## AsBNP (space group P3m1)
PBEsol results
cell volume per atom: 14 Å³ per atom

## ordered In0.2Ga0.8N (space group R3m), +3% isotropic strain within the (0001) plane
PBE results
calculated lowest direct band-gap energy E_dir: 0.752 eV
expt.: In0.2Ga0.8N (alloy, P63mc): band gap = 2.66 eV (film, 45 nm, band-edge photoluminescence peak)

## SrMgTe4 (space group P21/c)
PBE results
cell volume per atom: 35 Å³ per atom

## SrAl2HfO6 (space group Imm2), -0.8% biaxial strain in the (001) plane
MACE-MPA-0 (machine-learned potential) results
cell volume per atom: 10 Å³ per atom

## Cs2HfI6 (space group Fm-3m)
PBEsol results
theoretical density: 5.236 g/cc
average nearest-neighbor distance: 3.105 Å
lattice constant a: 11.52 Å
mean Hf-site bond distance (CN = 6): 2.828 Å
expt.: a = 11.609 Å (K2PtCl6 type)

## cubic WO3
PBEsol results
cell volume per atom: 14 Å³ per atom
expt.: WO3 (P21/c): volume = 13.24 Å³/atom (diffraction)

## SnO (space group Pmn21)
optB86b-vdW results
calculated lowest direct band-gap energy E_dir: 1.961 eV
expt.: SnO (P4/nmm): smallest direct gap = 2.27 eV

## Pb3ZrSn2O9 (space group Pmm2)
vdW-DF-cx results
calculated energy gap: 1.4 eV